AgAu4Pd (P-6m2), at 12 GPa; GGA-PBEsol; unit cell dimension a: 4.518 angstrom; c-axis length: 5.414 angstrom; ρ_calc: 17.39 g/cm³; average nearest-neighbor distance ⟨d_NN⟩: 2.638 angstrom; shortest Pd–X distance (X in the first shell): 2.609 angstrom; longest Pd bond length in the first coordination shell: 2.936 angstrom
CoNiAl₂ (P4/mmm); GGA-PBEsol; unit cell dimension a: 2.827 angstrom; c-axis length: 5.755 angstrom; ρ_calc: 6.194 g/cm³; average nearest-neighbor distance ⟨d_NN⟩: 2.457 angstrom; shortest Ni–X distance (X in the first shell): 2.475 angstrom; longest Ni bond length in the first coordination shell: 2.475 angstrom
Cu2GaAlO4 (P-3m1), +1% biaxial strain in the (0001) plane; GGA-PBE; unit cell dimension a: 2.978 angstrom; c-axis length: 11.44 angstrom; ρ_calc: 5.441 g/cm³; average nearest-neighbor distance ⟨d_NN⟩: 1.899 angstrom; shortest Cu–X distance (X in the first shell): 1.870 angstrom; longest Cu bond length in the first coordination shell: 1.875 angstrom
TaNbAsP (Pc), +0.8% equibiaxial strain in (010); GGA-PBE; unit cell dimension a: 4.854 angstrom; b-axis length: 4.808 angstrom; c-axis length: 6.315 angstrom; ρ_calc: 9.271 g/cm³; average nearest-neighbor distance ⟨d_NN⟩: 2.574 angstrom; shortest Ta–X distance (X in the first shell): 2.580 angstrom
Cu₂PbSnS₅ (P3m1); rev-vdW-DF2; unit cell dimension a: 3.712 angstrom; c-axis length: 14.65 angstrom; ρ_calc: 5.827 g/cm³; average nearest-neighbor distance ⟨d_NN⟩: 2.535 angstrom
Pd₃Pt₂NiGe₃ (Pm); r²SCAN; unit cell dimension a: 6.481 angstrom; b-axis length: 3.583 angstrom; c-axis length: 6.549 angstrom; ρ_calc: 12.38 g/cm³; average nearest-neighbor distance ⟨d_NN⟩: 2.453 angstrom; conventional unit cell angle β: 119.6 degrees
antifluorite K₂O (Fm3̄m), uniaxially strained by +0.8% along [111]; GGA-PBEsol; unit cell dimension a: 6.352 angstrom; ρ_calc: 2.441 g/cm³; average nearest-neighbor distance ⟨d_NN⟩: 2.745 angstrom; shortest O–X distance (X in the first shell): 2.745 angstrom; longest O bond length in the first coordination shell: 2.768 angstrom; mean strain normal to the load axis: -0.294 %; vs measured: unstrained K2O (anti-fluorite, Fm-3m): a = 6.436 Å (298 K); unstrained K2O (cubic, Fm-3m): density = 2.32 g/cm³ (298 K)
MoReS₃Se (P3m1), -1% equibiaxial strain in (0001); PBE+D3(BJ); unit cell dimension a: 3.104 angstrom; c-axis length: 12.46 angstrom; ρ_calc: 7.308 g/cm³; average nearest-neighbor distance ⟨d_NN⟩: 2.415 angstrom; shortest Mo–X distance (X in the first shell): 2.391 angstrom; longest Mo bond length in the first coordination shell: 2.393 angstrom
MnFe₅Sn₂Ge₂ (Cm), uniaxially strained by +3% along [100]; GGA-PBE; unit cell dimension a: 9.261 angstrom; b-axis length: 5.119 angstrom; c-axis length: 7.092 angstrom; ρ_calc: 7.864 g/cm³; average nearest-neighbor distance ⟨d_NN⟩: 2.535 angstrom; shortest Sn–X distance (X in the first shell): 2.570 angstrom
Ga₂AlAs₃ (Imm2), uniaxially strained by +1.6% along [010]; GGA-PBEsol; unit cell dimension a: 4.024 angstrom; b-axis length: 12.26 angstrom; c-axis length: 5.640 angstrom; ρ_calc: 4.668 g/cm³; average nearest-neighbor distance ⟨d_NN⟩: 2.464 angstrom; shortest As–X distance (X in the first shell): 2.459 angstrom
TaNbTe₄ (P6̄m2), +1% equibiaxial strain in (0001); rev-vdW-DF2; unit cell dimension a: 3.699 angstrom; c-axis length: 13.82 angstrom; ρ_calc: 7.952 g/cm³; average nearest-neighbor distance ⟨d_NN⟩: 2.811 angstrom; shortest Ta–X distance (X in the first shell): 2.810 angstrom; longest Ta bond length in the first coordination shell: 2.810 angstrom
CsAuCuCl₃ (Ama2), uniaxially strained by -0.8% along [100]; GGA-PBE; unit cell dimension a: 5.886 angstrom; b-axis length: 14.05 angstrom; c-axis length: 9.239 angstrom; ρ_calc: 4.345 g/cm³; average nearest-neighbor distance ⟨d_NN⟩: 2.547 angstrom; shortest Cu–X distance (X in the first shell): 2.264 angstrom
MoSi₂C₃ (Imm2); GGA-PBE; unit cell dimension a: 3.053 angstrom; b-axis length: 9.652 angstrom; c-axis length: 4.632 angstrom; ρ_calc: 4.578 g/cm³; average nearest-neighbor distance ⟨d_NN⟩: 1.916 angstrom; shortest Si–X distance (X in the first shell): 1.888 angstrom
VCuO₄ (Imma), uniaxially strained by +2% along [001]; r²SCAN; unit cell dimension a: 5.605 angstrom; b-axis length: 6.129 angstrom; c-axis length: 7.687 angstrom; ρ_calc: 4.490 g/cm³; average nearest-neighbor distance ⟨d_NN⟩: 1.756 angstrom; shortest V–X distance (X in the first shell): 1.672 angstrom
TaV2MoO6 (R3), +1% uniaxial strain along [0001]; GGA-PBE; unit cell dimension a: 4.875 angstrom; c-axis length: 15.50 angstrom; ρ_calc: 7.416 g/cm³; average nearest-neighbor distance ⟨d_NN⟩: 2.007 angstrom; shortest Ta–X distance (X in the first shell): 2.074 angstrom; longest Ta bond length in the first coordination shell: 2.151 angstrom
Hf₂Zr₃S₇Se₃ (P3m1), -3% equibiaxial strain in (0001); rev-vdW-DF2; unit cell dimension a: 3.563 angstrom; c-axis length: 29.97 angstrom; ρ_calc: 5.505 g/cm³; average nearest-neighbor distance ⟨d_NN⟩: 2.561 angstrom; shortest Se–X distance (X in the first shell): 2.653 angstrom; longest Se bond length in the first coordination shell: 2.677 angstrom
C1b MnPtSn, -2% equibiaxial strain in (111); GGA-PBEsol; unit cell dimension a: 6.088 angstrom; ρ_calc: 10.87 g/cm³; average nearest-neighbor distance ⟨d_NN⟩: 2.625 angstrom; shortest Mn–X distance (X in the first shell): 2.621 angstrom; longest Mn bond length in the first coordination shell: 2.681 angstrom; out-of-plane strain ε_⊥ for the (111) orientation: 2.440 %; vs measured: unstrained MnPtSn (F-43m): a = 6.263 Å (diffraction)
W2TeO9 (Cmmm); GGA-PBE; unit cell dimension a: 7.433 angstrom; b-axis length: 12.77 angstrom; c-axis length: 3.826 angstrom; ρ_calc: 5.845 g/cm³; average nearest-neighbor distance ⟨d_NN⟩: 1.913 angstrom
TaWSSe3 (P3m1), -3% uniaxial strain along [11-20]; PBE+D3(BJ); unit cell dimension a: 3.312 angstrom; c-axis length: 12.59 angstrom; ρ_calc: 8.968 g/cm³; average nearest-neighbor distance ⟨d_NN⟩: 2.509 angstrom; shortest Ta–X distance (X in the first shell): 2.560 angstrom; longest Ta bond length in the first coordination shell: 2.584 angstrom
Cu₄Cl₃Br (P3m1); GGA-PBEsol; unit cell dimension a: 3.769 angstrom; c-axis length: 12.52 angstrom; ρ_calc: 4.749 g/cm³; average nearest-neighbor distance ⟨d_NN⟩: 2.293 angstrom; shortest Cu–X distance (X in the first shell): 2.243 angstrom; longest Cu bond length in the first coordination shell: 2.412 angstrom
Sc₂O₂Se (I4/mmm), pressurized to 10 GPa; GGA-PBEsol; unit cell dimension a: 3.502 angstrom; c-axis length: 10.84 angstrom; ρ_calc: 5.020 g/cm³; average nearest-neighbor distance ⟨d_NN⟩: 2.221 angstrom; shortest Sc–X distance (X in the first shell): 2.027 angstrom; longest Sc bond length in the first coordination shell: 2.027 angstrom
CsTlCl₃ (Pm3̄m); GGA-PBE; unit cell dimension a: 5.583 angstrom; ρ_calc: 4.232 g/cm³; average nearest-neighbor distance ⟨d_NN⟩: 3.023 angstrom
Co₂PdNi₃ (P3m1), -4.5% equibiaxial strain in (0001); GGA-PBEsol; unit cell dimension a: 2.411 angstrom; c-axis length: 12.56 angstrom; ρ_calc: 10.51 g/cm³; average nearest-neighbor distance ⟨d_NN⟩: 2.411 angstrom; shortest Pd–X distance (X in the first shell): 2.411 angstrom; longest Pd bond length in the first coordination shell: 2.660 angstrom
Ta₃VO₁₀ (Pm), pressurized to 9 GPa; LDA; unit cell dimension a: 6.294 angstrom; b-axis length: 3.614 angstrom; c-axis length: 7.418 angstrom; ρ_calc: 7.485 g/cm³; average nearest-neighbor distance ⟨d_NN⟩: 1.848 angstrom; shortest Ta–X distance (X in the first shell): 1.824 angstrom
10H-SiC (P3m1), -2.4% uniaxial strain along [0001]; GGA-PBEsol; unit cell dimension a: 3.092 angstrom; c-axis length: 24.62 angstrom; ρ_calc: 3.266 g/cm³; average nearest-neighbor distance ⟨d_NN⟩: 1.865 angstrom; shortest C–X distance (X in the first shell): 1.863 angstrom; longest C bond length in the first coordination shell: 1.884 angstrom; vs measured: unstrained SiC (10H, P3m1): a = 3.08, c = 25.18 Å; unstrained SiC (hexagonal, P63mc): density = 3.21 g/cm³ (293 K)
Sc₂O₃ (P3̄m1), uniaxially strained by +2.4% along [112̄0]; GGA-PBEsol; unit cell dimension a: 3.336 angstrom; c-axis length: 5.544 angstrom; ρ_calc: 4.201 g/cm³; average nearest-neighbor distance ⟨d_NN⟩: 2.078 angstrom; shortest Sc–X distance (X in the first shell): 2.029 angstrom; longest Sc bond length in the first coordination shell: 2.445 angstrom; vs measured: unstrained Sc2O3 (cubic, Ia-3): density = 3.86 g/cm³ (293 K)
Ba₃SrNb₂O₉ (P3̄m1), -1.5% equibiaxial strain in (0001); GGA-PBE; unit cell dimension a: 5.917 angstrom; c-axis length: 7.884 angstrom; ρ_calc: 5.761 g/cm³; average nearest-neighbor distance ⟨d_NN⟩: 2.178 angstrom; shortest Sr–X distance (X in the first shell): 2.424 angstrom; longest Sr bond length in the first coordination shell: 2.424 angstrom
LaYAl₂O₆ (R32), -1.2% equibiaxial strain in (0001); GGA-PBEsol; unit cell dimension a: 5.246 angstrom; c-axis length: 12.93 angstrom; ρ_calc: 6.106 g/cm³; average nearest-neighbor distance ⟨d_NN⟩: 1.969 angstrom; shortest La–X distance (X in the first shell): 2.381 angstrom; longest La bond length in the first coordination shell: 2.381 angstrom
TiTaC₂ (R3̄m), +3% equibiaxial strain in (0001); GGA-PBEsol; unit cell dimension a: 3.190 angstrom; c-axis length: 14.84 angstrom; ρ_calc: 9.629 g/cm³; average nearest-neighbor distance ⟨d_NN⟩: 2.214 angstrom; shortest Ti–X distance (X in the first shell): 2.210 angstrom; longest Ti bond length in the first coordination shell: 2.210 angstrom
CoCuAl₆ (P6̄m2), pressurized to 2.5 GPa; GGA-PBEsol; unit cell dimension a: 4.186 angstrom; c-axis length: 7.442 angstrom; ρ_calc: 4.181 g/cm³; average nearest-neighbor distance ⟨d_NN⟩: 2.415 angstrom; average distance from the Co site to its 11 nearest neighbors: 2.581 angstrom
alpha-MnTe, uniaxially strained by -1% along [11̄00]; GGA-PBE; unit cell dimension a: 4.059 angstrom; c-axis length: 6.426 angstrom; ρ_calc: 6.571 g/cm³; average nearest-neighbor distance ⟨d_NN⟩: 2.838 angstrom; shortest Te–X distance (X in the first shell): 2.838 angstrom; longest Te bond length in the first coordination shell: 2.852 angstrom; vs measured: unstrained MnTe (hexagonal, P63/mmc): a = 4.15, c = 6.71 Å, density = 6 g/cm³ (298 K)
BaZnF₄ (R3̄m), pressurized to 10 GPa; GGA-PBEsol; unit cell dimension a: 3.977 angstrom; ρ_calc: 5.753 g/cm³; average nearest-neighbor distance ⟨d_NN⟩: 2.161 angstrom; shortest Ba–X distance (X in the first shell): 2.506 angstrom; longest Ba bond length in the first coordination shell: 2.547 angstrom; volume strain ε_V: -9.546 %